Computed values

At the PBE level, CsCl-type BeCo shows an atomic volume of 8.7 Å³/atom. Measurements on BeCo (Pm-3m) find a volume of 8.85 Å³/atom (diffraction).